When InAs (F-43m) is measured, the volume is 27.79 Å³/atom (diffraction). wurtzite indium arsenide was studied in r²SCAN, where its volume equals 28.5 Å³/atom. Ti2Fe4SnC (space group P4/mmm) (ε_biax = -2.4% in the (100) plane) was studied in DFT-LDA, where its density of states at the Fermi level equals 0.147 states/eV per atom, its energy relative to the unstrained cell equals 16.06 meV/atom and its mean in-plane stress, positive in tension equals -10.41 GPa. Within rev-vdW-DF2, VMoTe4 (space group P-6m2) is found to have a volume of 25.2 Å³/atom. Measurements on C (lonsdaleite, P63/mmc) find a density of 3.51 g/cm³. Within rev-vdW-DF2, carbon (C) (space group R-3m) (initial symmetry R-3m, configuration 2) is found to have a density of 2.248 g/cm³, a mean distance to the nearest neighbour of 1.423 Å, a lattice constant a of 2.465 Å, a lattice constant c of 20.23 Å and a shortest distance from C to another atom of 1.423 Å. Nb4MnSi (space group P4/mcc) was studied in GGA-PBE, where its magnetic moment equals 0.00 μB/atom. NaYBi6 (space group P4/mmm) (uniaxial strain ε = +1.5% along [001]) was studied in GGA-PBEsol, where its volume equals 29.0 Å³/atom. yttrium trialuminide (YAl3) (space group Fm-3m) was studied in GGA-PBEsol (remark: doubtful), where its mean Fermi velocity equals 7.308 10⁵ m/s. LiAgTaNbO6 (space group R3) (uniaxial strain ε = -1% along [1-100]) was studied in PET-MAD-S 1.6 (machine-learned potential), where its volume equals 11.5 Å³/atom. Within r²SCAN, Ga4N2PAs (space group I-42m) (ε_biax = +3% in the (110) plane) is found to have a volume of 16.7 Å³/atom. SnSi3 (space group R3m) was studied in r²SCAN, where its volume equals 23.5 Å³/atom. Experimentally, Pd4S (P-421c) has a = 5.115, c = 5.59 Å (tetragonal, Pd4Se type) and a density of 10.27 g/cm³ (single crystal, 298 K). Within r²SCAN, Pd4S (space group P-421c) is found to have a lattice constant a of 5.154 Å, a lattice constant c of 5.626 Å, a density of 10.17 g/cm³ and a mean distance to the nearest neighbour of 2.343 Å. Measurements on BeO (P63mc) find a = 2.693, c = 4.395 Å (bromellite) and a density of 3.017 g/cm³ (bromellite, wurtzite type). Within GGA-PBE, bromellite (beryllium oxide) is found to have a lattice constant a of 2.713 Å, a lattice constant c of 4.407 Å, a density of 2.956 g/cm³ and a mean distance to the nearest neighbour of 1.657 Å. Within DFT-LDA, CuZn2InSe4 (space group I-42m) is found to have a volume of 22.7 Å³/atom. Within LDA (VWN), CeCo2Ge2 (space group I4/mmm) (remark: doubtful) is found to have a density of states within about 0.2 eV of the Fermi level of 1.586 states/eV per atom. Within GGA-PBE, BiTaTe4 (space group R-3m) is found to have a density of states within about 0.2 eV of the Fermi level of 0.661 states/eV per atom. SnGe2Sb2Te6 (space group R3m) was studied in r2SCAN+rVV10, where its volume equals 30.7 Å³/atom. Sb5Ga2N7 (space group R3m) was studied in GGA-PBEsol (remark: doubtful: the gap is so narrow that the bands may be crossed or inverted), where its calculated smallest direct gap equals 0.249 eV. A 2D slab of HfZrSe3Te (-0.5% equibiaxial in-plane strain) was studied in GGA-PBEsol, where its work function equals 5.02 eV. In the lab, Ga0.75Al0.25As (alloy, F-43m) shows a band gap of 1.81 eV (film, 300 K, direct, reflectivity). Within HSE, luzonite-type Ga3AlAs4 is found to have a calculated band gap of 1.69 eV. Experiment gives SnO2 (P42/mnm) a band gap of 3.5 eV (n-type electrode). tin dioxide (SnO2) (space group Fddd) was studied in PBE+D3, where its calculated band gap equals 1.80 eV. LuRhCo (space group Imma) (ε_biax = +1.5% in the (001) plane) was studied in GGA-PBEsol, where its lattice constant a equals 4.946 Å, its lattice constant b equals 5.338 Å, its lattice constant c equals 7.042 Å, its density equals 12.03 g/cm³, its mean distance to the nearest neighbour equals 2.628 Å and its shortest distance from Rh to its first shell of neighbours equals 2.532 Å. Within GGA-PBE, Z phase (NbCrN) (ε_biax = -1.5% in the (001) plane) (remark: without LO-TO splitting) is found to have a highest zone-center phonon of 595 cm-1. Ge5STe4 (space group I4/mmm) was studied in r²SCAN (remark: doubtful: it includes the strain energy of another functional's geometry), where its formation energy equals 0.01 eV/atom. Sr2LaNiO5 (space group Cmc21) was studied in PBE+U, where its lattice constant a equals 7.762 Å, its lattice constant b equals 13.26 Å and its lattice constant c equals 5.864 Å.